Simulation summary

At the DFT (r2SCAN) level, CoCuAuNi2 [P4mm] (-1.6% biaxial strain in the (001) plane) shows an atomic volume of 12.2 Å3/atom.

At the SCAN level, Al₄As₄GaSb [I4̄m2] shows an atomic volume of 24.0 Å3/atom.

According to hybrid DFT (HSE06), ordered Mg₀.₂₅Hg₀.₇₅S [R3m] (biaxially strained by +1.6% in the (0001) plane) has an atomic volume of 25.7 Å3/atom.

According to mBEEF, ClMgSbTe₂ [C2/m] has an atomic volume of 31.6 Å3/atom.

At the DFT (r2SCAN) level, Hg₈S₃SeTe₄ [C2] shows an atomic volume of 31.0 Å3/atom.

According to hybrid DFT (HSE06), KO₃Ta [R3̄] has an atomic volume of 15.4 Å3/atom. As measured, KO3Ta (Pm-3m) has a volume of 12.69 Å³/atom (298 K, diffraction).

According to r2SCAN+D4, LuF3 [Pm-3m] (+1.2% uniaxial strain along [001]) has an atomic volume of 19.7 Å3/atom.

According to DFT (r2SCAN), OPRuY [P4/nmm] (biaxially strained by +1% in the (001) plane) has an atomic volume of 15.7 Å3/atom.

At the DFT (r2SCAN) level, Pb6Cd2TeSSe6 [I4mm] shows an atomic volume of 28.4 Å3/atom.

At the DFT-PBEsol level, Al₄Fe₅Mn [P4/mmm] (remark: doubtful) shows an atomic volume of 11.3 Å3/atom.

According to DFT (r2SCAN), HfPdSi₄Zr₂ [Pm] (uniaxially strained by +3.6% along [100]) has an atomic volume of 17.2 Å3/atom.

At the DFT-PBEsol level, Co₂LaNSi [Cmcm] shows an atomic volume of 13.5 Å3/atom.

At the DFT-PBEsol level, AuBiPb [F4̄3m] shows an atomic volume of 27.8 Å3/atom.

According to DFT (r2SCAN), Cd₃MgS₂Se₂ [R3m] has an atomic volume of 26.4 Å3/atom.

According to DFT (r2SCAN), InAl5P6 [C222] (-0.75% biaxial strain in the (001) plane) has an atomic volume of 21.1 Å3/atom.

At the hybrid DFT (HSE06) level, MgS [P4₂/mnm] shows an atomic volume of 23.6 Å3/atom. Measurements on MgS (Fm-3m) find a volume of 17.61 Å³/atom (diffraction).